First-principles data

formula, space group, case, functional, remark, result, experiment
Mg2Cu3Si, P63/mmc, "(10-10) surface, 4.3 Å film", GGA-PBEsol, doubtful, average DOS within approximately ±0.2 eV of the Fermi level 0.470 states/eV per atom, -
Mo2Cr, I4/mmm, "(110) surface, 10.9 Å film", GGA-PBE, doubtful, mean distance to the closest neighbouring atom 2.547 Å; slab thickness between the outermost nuclei 8.583 Å; shortest interatomic distance 2.464 Å, -
SiGe, P3m1, -, GGA-PBE, -, lattice parameter along the a axis 3.969 Å; c 9.722 Å; ρ_calc 3.784 g/cm3; mean distance to the closest neighbouring atom 2.411 Å; closest contact distance among atoms other than hydrogen 2.371 Å, -
RuCuAl2, P4/mmm, -, LDA, -, average DOS within approximately ±0.4 eV of the Fermi level 0.384 states/eV per atom, -
ordered CdS0.5Se0.5, P3m1, "(11-20) face, 6.3 Å thin film", LAK, -, electron affinity 3.81 eV, -
ordered Sc0.5In0.5N, P-4m2, -, GW (G₀W₀@PBE), -, computed energy gap 1.90 eV, -
zinc tin trioxide (ZnSnO3), R32, "neutral O vacancy defect (v_O) (site 2 of 2), 40-atom host supercell, chemical potentials taken from the elemental phases", GGA-PBE, doubtful, formation energy E_f 3.09 eV, -
ordered Ge0.25Si0.75, Cmcm, "(001) face, H-capped slab of thickness 7.8 Å", GGA-PBE, -, electron affinity 3.46 eV, -
AsIr2S2Sb, P2_1, "(001) face, 5.9 Å thin film", GGA-PBEsol, -, ionization energy 4.95 eV, -
AuTe2I, Pmma, -, GGA-PBE, -, volume per atom 32.3 Å3/atom, volume 30.24 Å³/atom (diffraction)
SnTe4Zr, P2/m, "two-dimensional (2D) nanosheet, 1 ML", optB88-vdW, -, E_vac − EF 5.23 eV, -
CNTaTi, R3m, "(11-20) face, 6.1 Å thin film", GGA-PBEsol, -, average DOS within approximately ±0.2 eV of the Fermi level 0.412 states/eV per atom, -
ordered Al0.25In0.75P, P-43m, "neutral antisite P on the In sublattice (P_In), 32-atom host supercell, chemical potentials taken from the elemental phases", GGA-PBE, -, formation energy E_f 2.26 eV, -
LuO8Si2Ta, I-4, "neutral O vacancy defect (v_O) (site 1 of 2), calculated in a cell of 24 atoms", mBJ, -, computed maximum bandgap in the neighbourhood of the Fermi energy 2.699 eV; computed HOMO-LUMO gap 2.699 eV, -
AlAsCoNi, Pmc2_1, "(010) face, 5.7 Å thin film", MACE-MPA-0 (machine-learned potential), -, surface energy σ 1.73 J m⁻², -
GeSiSn, Cm, -, r²SCAN, -, E_form 0.09 eV/atom, -